Computed values

crystal & space group & case & theory & result & measured \\
\hline
Pb4Ga4GeS12 & P-421c & +2.4% biaxial strain in the (001) plane & r²SCAN+rVV10 & calculated band gap 2.65 eV & unstrained Pb4Ga4GeS12 (P-421c): band gap = 2.35 eV (optical spectrum) \\
C4H10N4Se2 & P-1 & at 4 GPa & r²SCAN+rVV10 & calculated smallest direct gap 3.127 eV & - \\
Ga1 In1 Te2 & I4/mcm & - & DFT (PBEsol) & bulk modulus 29 GPa & - \\
C4 Ge5 Si7 & Pm & external pressure of 20 GPa & DFT (r2SCAN) & volume 13.6 Å³ per atom & - \\